β-BeO / DFT-PBE / formation energy: -2.7 eV per atom; vs experiment: BeO (P63mc): formation enthalpy -610 kJ/mol, or -3.16 eV/atom (298 K)
27R-SiC (#160), uniaxial strain ∥ [1-100]: +1% / DFT-PBEsol / volume: 10 Å³ per atom; vs experiment: unstrained SiC (27-layer polytype, R3m): volume 10.34 Å³/atom (diffraction)
hexagonal ZrBaSe₃, at 3 GPa / MACE-MPA-0 (machine-learned potential) (remark: without LO-TO splitting) / highest zone-center phonon: 255 cm⁻¹
CoNi2Cu2 (R3m), -0.5% biaxial strain in the (0001) plane / SevenNet-l3i5 (machine-learned potential) / energy relative to the unstrained cell: 0.666 meV/atom / mean in-plane stress, positive in tension: -1.909 GPa
ordered Ti₀.₅Zr₀.₅N (#187) / DFT-PBEsol / lowest optical phonon at the zone centre (negative if imaginary): 214.9 cm⁻¹
MgGeAs₂ (#166) / DFT-PBEsol / calculated band gap: 0.0 eV
GePbCSn (#25) / DFT-PBEsol / density of states within about 0.2 eV of the Fermi level: 0.333 states/eV per atom / mean Fermi velocity: 6.524 10⁵ m/s
CoMnB₂ (#31), uniaxial strain ∥ [100]: +0.5% / DFT (LDA) / density of states within about 0.2 eV of the Fermi level: 0.469 states/eV per atom / spin polarisation near the Fermi level: -52.27 % / largest spin moment on one atom: 1.833 μB